Simulation summary

Calculations on Ba3TeS2 in P-3m1 with r²SCAN with spin–orbit coupling yield an intrinsic carrier concentration ni at T = 900 K of 3.9e+15 cm⁻³.
Calculations on GdP in Fm-3m with r2SCAN yield a volume per atom of 23.7 Å3/atom.
Calculations on Sr2SnO4 in P42/ncm with r2SCAN yield a centre of the most intense infrared absorption band of 253 cm-1, an integrated intensity of the strongest infrared absorption band of 697 km/mol, an infrared intensity sum of 4666 km/mol and a highest polar longitudinal optical phonon frequency of 735 cm-1.
Calculations on GeSbS in C2/m with r²SCAN+rVV10 (remark: has imaginary modes; without LO-TO splitting) yield a maximum zone-center phonon frequency (no LO-TO splitting) of 409 cm-1.
Calculations on YSc(AsO4)2 in I-4m2 with r2SCAN yield a vibrational free energy at 50 K of 75 meV/atom, a vibrational free energy at 100 K of 73 meV/atom, a vibrational free energy at 200 K of 65 meV/atom, a vibrational free energy at 298 K of 50 meV/atom, a vibrational free energy at 600 K of -32 meV/atom and a vibrational free energy at 1000 K of -194 meV/atom.
Calculations on rock-salt PbTe in Fm-3m with r²SCAN and r²SCAN+rVV10 yield an ε_inf of 23.5, a lattice contribution to the permittivity ε_latt of 252, a refr. index of 4.84, a birefringence of 0.000, an electronic zero-frequency reflectivity R(0) of 0.433 and an electronic dipole polarizability of 14.4 Å³ per formula unit. Experimentally, PbTe (Fm-3m) has an electronic permittivity of 33 (cubic) and a refractive index of 5.7 (rock salt, 300 K).
Calculations on Rb2TlBi in P2_1/m with r²SCAN+rVV10 yield a Bi rms displacement from equilibrium along a, ⟨u_a²⟩^(1/2), at 298 K of 0.179 angstrom, a r.m.s. amplitude of vibration of bismuth parallel to the b axis at 298 K of 0.150 angstrom and an rms displacement of Bi along c at 298 K of 0.178 angstrom.
With r2SCAN, we obtain for PdSe2 in Pa-3 a maximum phonon wavenumber of 236 cm-1, an average phonon frequency ⟨ω⟩ of 131 cm-1, a Debye temp. (from avg. phonon frequency) of 251 K, a largest gap in the phonon spectrum of 38 cm-1, a zero-point vibrational energy (ZPVE) of 24.3 meV/atom and a mass-specific isochoric heat capacity at 298 K of 0.273 kJ/(kg K).
Calculations on Ag2Zn3F8 in C2/m with r2SCAN yield a highest polar longitudinal optical phonon frequency of 455 cm-1.
With HSE06 with spin–orbit coupling, we obtain for conduction electrons in beta-Y2Si2O7 in C2/m a highest power factor normalised by the relaxation time at 300 K of 3.0 ×10¹⁰ W/(m K² s), a highest power factor normalised by the relaxation time at 600 K of 8.3 ×10¹⁰ W/(m K² s) and a highest power factor normalised by the relaxation time at 900 K of 16 ×10¹⁰ W/(m K² s).
With r2SCAN, we obtain for La4SiO8 in Pnma a Δa/a (%) per 1% ΔV/V of 0.60, a percentage b-axis strain at 1% volumetric strain of 0.24 and an axial strain εc (%) at a volume strain of 1% of 0.15.
Calculations on Li6CoCl8 in Fm-3m with r²SCAN+U yield a volume per atom of 17.9 Å3/atom. When it is measured, the volume is 17.99 Å³/atom (diffraction).